Be3Cd3SeTe5 (P3m1)
functional: HSEsol
mean electron mass: 0.18 m_e

tetragonal ordered NaO4I0.5Br0.5 (#119)
functional: TPSS
mean electron mass: 0.71 m_e

tetragonal intermetallic TaFeGa5 (#123)
functional: r²SCAN
energy of formation: -0.05 eV/atom

orthorhombic SrNbNO2 (#46), at p = 5 GPa
functional: GGA-PBEsol
volume: 12.8 Å³/atom

In2PSb (Pmc21)
functional: r²SCAN
energy of formation: -0.27 eV/atom

Ti3MoAl2 (Cmmm)
functional: GGA-PBEsol
density of states within about 0.2 eV of the Fermi level: 0.442 states/eV per atom
shear modulus (Hill average): 61.08 GPa
Young's modulus (Hill average): 160.1 GPa
Poisson's ratio (Hill average): 0.311
longitudinal speed of sound in a polycrystal: 6.546 km/s
transverse speed of sound in a polycrystal: 3.429 km/s

tetragonal Ba4SbTe2Cl (#139)
functional: SG4
volume: 40.4 Å³/atom

tetragonal Y2Mn3NiSi4 (yttrium manganese nickel silicide) (#115)
functional: SevenNet-l3i5 (machine-learned potential)
remark: without LO-TO splitting
top optical phonon: 363 cm-1

orthorhombic Ir2Pd2CoNi3Si4 (#42), ordered C2 structure
functional: r²SCAN
lattice constant a: 7.021 Å
lattice constant b: 6.972 Å
lattice constant c: 12.09 Å
density: 10.60 g/cm³
mean distance to the nearest neighbour: 2.303 Å

hexagonal W2AlC (tungsten aluminum carbide) (#194), +3.38% shear, axes [11-20] and [0001]
functional: r²SCAN
calculated band gap: 0.00 eV

La4SbP2Se (P2/m)
functional: r²SCAN
mean distance from the Sb site to its 6 nearest neighbours: 3.191 Å

NaAu3ZrSe2S2 (Cmm2)
functional: GGA-PBEsol
shear modulus (Hill average): 15.35 GPa
Young's modulus (Hill average): 41.41 GPa
median energy of the optical transitions: 3.155 eV
Poisson's ratio (Hill average): 0.349
longitudinal speed of sound in a polycrystal: 3.098 km/s
transverse speed of sound in a polycrystal: 1.492 km/s

monoclinic Sr2FeCuO4 (strontium iron copper oxide) (#12), at p = 1.5 GPa
functional: GGA-PBEsol
net moment: 0.00 μB/atom

trigonal NbSn3SSe7 (#156)
functional: rVV10
remark: without LO-TO splitting
top optical phonon: 296 cm-1

trigonal W2RuPt2Si4 (tungsten ruthenium platinum silicide) (#156)
functional: HSE
density of states within about 0.2 eV of the Fermi level: 0.326 states/eV per atom

tetragonal intermetallic Ca5PdAu4 (#123)
functional: HSE
remark: doubtful: it includes the strain energy of another functional's geometry
energy of formation: -0.72 eV/atom

L12 Pt3Sn, ε_[111] = -2%, uniaxial
functional: AM05
volume: 15.9 Å³/atom
measured: unstrained Pt3Sn (Pm-3m): volume 16.00 Å³/atom (diffraction)

tetragonal intermetallic Co2Rh3Al3 (#123)
functional: r²SCAN
net moment: 0.51 μB/atom

orthorhombic intermetallic Mg2La3Sn (#65), ε_[010] = +2.4%, uniaxial
functional: PBEsol+SOC
density of states within about 0.2 eV of the Fermi level: 0.995 states/eV per atom

trigonal CaIrAlO6 (calcium iridium aluminum oxide) (#163)
functional: r²SCAN
energy of formation: -1.95 eV/atom

Zn2InSb2 (P-3m1)
functional: LDA
density of states within about 0.2 eV of the Fermi level: 0.335 states/eV per atom

cubic intermetallic PtAg3 (#221)
functional: GGA-PBEsol
longitudinal speed of sound in a polycrystal: 3.974 km/s
transverse speed of sound in a polycrystal: 1.800 km/s
elastic Debye temperature: 239.2 K

monoclinic intermetallic Pt4NiCu5 (#12)
functional: EAM (force field)
lowest optical phonon at the zone centre (negative if imaginary): 54.41 cm⁻¹

tetragonal CClN (#107)
functional: RPA@r²SCAN
energy of formation: 0.38 eV/atom